SrCu2SiS4 (I-42m, no. 121); PET-OMAD-S (machine-learned potential); V/N 19.2 Å3/atom
MnPtF6 (R-3), +2% uniaxial strain along [11-20]; DFT-HSE06; V/N 14.5 Å3/atom; vs experimental value: unstrained MnPtF6 (R-3): volume = 13.30 Å³/atom (diffraction)
InGa2N2As (Imm2, no. 44), (001) in-plane biaxial strain of -1.5%; DFT (LDA); V/N 15.5 Å3/atom
LaCoO3 (R-3c, no. 167); r2SCAN+rVV10; V/N 10.9 Å3/atom; vs experimental value: LaCoO3 (Pm-3m): volume = 11.15 Å³/atom (diffraction)
ordered Sn0.375Ge0.625 (P-4m2, no. 115), (110) in-plane biaxial strain of -1.5%; DFT-r2SCAN; V/N 26.8 Å3/atom
Cd2SnPbGe2P2As2 (P1); DFT-PBEsol; V/N 23.9 Å3/atom
NiAl5 (P-3m1, no. 164); OFR2; V/N 14.6 Å3/atom
chalcopyrite MgSiN2 (I-42d, no. 122), (001) in-plane biaxial strain of +1%; DFT (LDA); V/N 10.4 Å3/atom
AuInTe4 (C2/m, no. 12), (001) in-plane biaxial strain of -3%; DFT-PBEsol (remark: doubtful); V/N 27.0 Å3/atom
CdTlAsSe (R3m); PET-OMat-S (machine-learned potential); V/N 31.2 Å3/atom
LuScSi2O7 (C2, no. 5); DFT-PBEsol; V/N 12.0 Å3/atom
K4CdAs2 (R-3m, no. 166); PET-OMat-S (machine-learned potential); V/N 39.6 Å3/atom; vs experimental value: volume = 38.42 Å³/atom (diffraction)
GeSi2 (I41/amd); Tersoff (force field); V/N 20.8 Å3/atom
Cs2N3I (P4/mbm, no. 127); DFT-PBEsol; V/N 29.1 Å3/atom
Sb2S2Se (R-3m, no. 166); rev-vdW-DF2; V/N 25.6 Å3/atom
L12 CrPt3, (001) in-plane biaxial strain of +1.5%; DFT-HSE06; V/N 14.9 Å3/atom; vs experimental value: unstrained CrPt3 (Pm-3m): volume = 14.52 Å³/atom (diffraction)